Computed values

| Crystal | Space group | System | Method | Remark | Result | expt. |
|---|---|---|---|---|---|---|
| InGaTlSb3 | Cc | - | DFT-r2SCAN | - | lowest q = 0 optical phonon frequency ν_opt (minus sign if imaginary) 29.57 cm-1 | - |
| Ga₂AlPAs₂ | I4̄m2, tetragonal | +1% uniaxial strain along [100] | DFT-PBEsol | - | E_strained − E_unstrained 0.790 meV atom⁻¹; uniaxial stress (+ tensile, − compressive) 1.152 GPa | - |
| TlBiS2 | R-3m | - | DFT-r2SCAN | doubtful | one-third of the trace of the high-frequency dielectric tensor 12.50; average lattice thermal conductivity at 300 K 0.996 W m⁻¹ K⁻¹; κ_L perpendicular to c at 300 K 1.123 W m⁻¹ K⁻¹; lattice thermal conductivity in the c direction at 300 K 0.742 W m⁻¹ K⁻¹; average lattice thermal conductivity of the isotopically pure crystal at 300 K 0.997 W m⁻¹ K⁻¹; long-wavelength refractive index n_∞ averaged over polarisation directions 3.535 | thermal conductivity 0.875 W/(m K) (300 K) |
| chalcopyrite InCuTe₂ | - | - | optB88-vdW | doubtful: it includes the strain energy of another functional's geometry | formation energy from the elements -0.2 eV atom⁻¹ | formation enthalpy -107.1 kJ/mol |